crystal; space group; case; lab value; functional; remark; magnetic moment per atom [μB/atom]
cubic NTiY3; Pm-3m, No. 221; -; -; GGA-PBEsol; doubtful; 0.52
rhombohedral Al4CoCu2; R-3m, No. 166; -; -; AM05; -; 0.09
orthorhombic Cr2N4TaTi; Pmm2, No. 25; under 4.5 GPa; -; r²SCAN; doubtful; 0.52
Ti2Co3Ni2Al3; P4mm; -; -; PBEsol+SOC; -; 0.00
tetragonal ordered RuCo4In2.5Ga0.5; I4/mmm, No. 139; -; -; GGA-PBEsol; -; 0.51
tetragonal AgIn2MnTe4; I-42m, No. 121; (001) biaxial strain, ε = +1.5%; -; HSEsol; -; 0.51
ZrMnZn3Hg; R3m; +2.4% uniaxial strain along [0001], other dimensions held; -; r²SCAN; -; 0.35
Co2O3; Ia-3; on the lattice of Mn2O3; -; r²SCAN; -; 0.62
trigonal ReS4Ti; P-3m1, No. 164; under 3 GPa; -; LDA; -; 0.04
WFe2Ni; P4/mmm; -; -; PBEsol+SOC; -; 0.41
rhombohedral HfN4VW2; R3m, No. 160; -; -; r²SCAN; -; 0.11
rhombohedral PrRbSe2; R-3m, No. 166; under 0.5 GPa; -; HSE; -; 0.50
tetragonal CuFeSb; P4/nmm, No. 129; -; saturation moment per atom = 0.5667 μB (polycrystal, 2 K, SQUID magnetometry); SCAN+rVV10; -; 0.84
orthorhombic InMn5; Cmmm, No. 65; +2% [010] uniaxial strain, lateral dimensions fixed; -; r²SCAN; doubtful: it relaxed to a cell whose proportions differ from the given one's by over 8%; 3.13
cubic Ba2FeO6Sr; Fm-3m, No. 225; -; -; MS-PBEl; -; 0.40
trigonal C2Cr3N4Nb3; P3m1, No. 156; -; -; HSE; -; 0.59
UGe2; Cmmm; +4.5% biaxial strain in the (100) plane, other dimensions held; unstrained UGe2 (Cmmm): saturation moment per atom = 0.48 μB (magnetic measurement); HSE; -; 0.64
hexagonal Fe3Se4; P63/m, No. 176; keeping the Ti3Se4 lattice; unstrained Fe3Se4 (ordered NiAs type, C2/m): saturation moment per atom = 0.0986 μB; SCAN+rVV10; -; 1.22
monoclinic Co3FeNi6Pt4; Pm, No. 6; -; -; GGA-PBEsol; -; 0.94
hexagonal FeSi2; P6/mmm, No. 191; -; -; r2SCAN+rVV10; -; 0.94
trigonal CdCuO4Zn2; P3m1, No. 156; -; -; r²SCAN; -; 0.13
trigonal Co6Pt3Rh; P3m1, No. 156; -; -; HSE; -; 1.41
cubic GaMn2Nb; Fm-3m, No. 225; ferromagnetic (110) planes stacked antiferromagnetically; -; GGA-PBEsol; -; 0.00
rhombohedral Cr2InO6Ta; R3, No. 146; -; -; GGA-PBEsol; -; 0.20